Computed values

formula; space group; case; theory; remark; result; experiment
Si₂GeO₆; C222; +2% biaxial strain in the (100) plane, other dimensions held; PBE+D3(BJ); -; me* 0.53 m_0; -
Re₃MoO₁₂; P4/mmm; -; DFT (r2SCAN); doubtful: it includes the strain energy of another functional's geometry; ΔHf -1.8 eV per atom; -
MgSnO₂; P4mm; at 2 GPa; PBEsol+D3; -; me* 0.56 m_0; -
dolomite CaMgC₂O₆; -; -1.2% biaxial strain in the (0001) plane; PET-OMAD-S (machine-learned potential); -; mean atomic volume 11 Å3/atom; unstrained CaMgC2O6 (R-3): volume 10.67 Å³/atom (297 K, diffraction)
PtNi₃GeSi₃; Pm; -; DFT (PBE); -; ΔHf -0.5 eV per atom; -
Hg3S2Te; C2; +1.2% biaxial strain in the (100) plane; PBE+D3(BJ); -; mean atomic volume 26 Å3/atom; -
Bi₂RuFeO₆; R3; +2% biaxial strain in the (0001) plane; DFT (PBE); doubtful; "strain energy Es 6.639 meV per atom; average in-plane stress (tensile positive) 4.236 GPa"; -
AgNiAl₂; P6̄m2; -; DFT (r2SCAN); -; ΔHf -0.3 eV per atom; -
W₄Mo₂Ir₃Ag₃; Pm; -1% biaxial strain in the (001) plane; PET-OMAD-S (machine-learned potential); -; "strain energy Es 4.609 meV per atom; average in-plane stress (tensile positive) -4.711 GPa"; -
ZrSi₂; Fm3̄m; -; DFT (r2SCAN); -; "near-Fermi-level density of states (DOS, window half-width ≈ 0.2 eV) 0.874 states/eV per atom; mean Fermi velocity ⟨vF⟩ 4.938 10⁵ m/s; ΔE relative to Cmcm 908.4 meV per atom"; -
InAu₇O₄; C2/m; -; DFT (PBE); -; "Hill shear modulus 5.42 GPa; modulus of elasticity (Hill average) 15.84 GPa; νH 0.460; vL (polycrystal) 2.557 km/s; aggregate shear-wave velocity VS 0.697 km/s"; -
Co₂Al₁₃Sn; Amm2; -; DFT (PBE); -; "unit-cell parameter a 9.530 angstrom; lattice constant b 5.653 angstrom; unit-cell parameter c 9.591 angstrom; density 3.775 g/cm3; average nearest-neighbour interatomic distance 2.628 angstrom"; -
TiAu₂; I4/mmm; +1.6% biaxial strain in the (001) plane, other dimensions held; DFT (r2SCAN); -; "near-Fermi-level density of states (DOS, window half-width ≈ 0.2 eV) 0.485 states/eV per atom; mean Fermi velocity ⟨vF⟩ 3.182 10⁵ m/s; spin polarization near the Fermi level 43.88 %; maximum local spin moment 0.453 Bohr magnetons; strain energy Es 8.715 meV per atom; average in-plane stress (tensile positive) 5.145 GPa"; -
BiF₅; I4/m; -; PBE+D3(BJ); -; "unit-cell parameter c 4.338 angstrom; density 5.388 g/cm3; average nearest-neighbour interatomic distance 2.027 angstrom"; a = 6.565, c = 4.23 Å (tetragonal), density 5.55 g/cm³ (298 K)
Pt₂Cu₃; R3̄m; -; DFT (PBE); -; ΔHf -0.1 eV per atom; -
PbSe2O5; P21/c; -1.5% uniaxial strain along [010]; DFT (PBEsol); -; mean atomic volume 15 Å3/atom; unstrained PbSe2O5 (P21/c): volume 15.58 Å³/atom (295 K, diffraction)
RbAu; Pm-3m; +2.25% biaxial strain in the (001) plane; RPBE; -; mean atomic volume 44 Å3/atom; unstrained RbAu (Pm-3m): volume 34.64 Å³/atom (diffraction)
ZrGe; Fm-3m; -; optB86b-vdW; -; mean atomic volume 20 Å3/atom; -
Pt₂IrAg; C2/m; -; SevenNet-l3i5 (machine-learned potential); -; mean atomic volume 16 Å3/atom; -
Ni₂AsSb; P6̄m2; at 6 GPa; DFT (PBEsol); -; "near-Fermi-level density of states (DOS, window half-width ≈ 0.2 eV) 0.474 states/eV per atom; mean Fermi velocity ⟨vF⟩ 6.156 10⁵ m/s"; -
Mg₂Cr₂Zr₂O₉; P3̄c1; -; DFT (r2SCAN); -; magnetization M 0.0 μB/atom; -
Fe₂PtPd; Cmmm; on the lattice of Fe2PtNi; DFT (PBEsol); -; "near-Fermi-level density of states (DOS, window half-width ≈ 0.2 eV) 0.611 states/eV per atom; mean Fermi velocity ⟨vF⟩ 4.470 10⁵ m/s; spin polarization near the Fermi level -28.96 %; maximum local spin moment 2.725 Bohr magnetons; ħω_p (directional average) 6.314 eV; directionally averaged resistivity–mean free path product 7.986 10⁻¹⁶ Ω m²"; -
CdSiO3; Pmn21; -; hybrid DFT (HSE06); -; calculated Eg 3.4 eV; CdSiO3 (P21/c): band gap 5.1 eV (powder, 10 K, synchrotron UV-VUV luminescence excitation edge)
ZrSiO4; Amm2; -; DFT (PBE); -; calculated Eg 4.9 eV; ZrSiO4 (amorphous): band gap 6.0 eV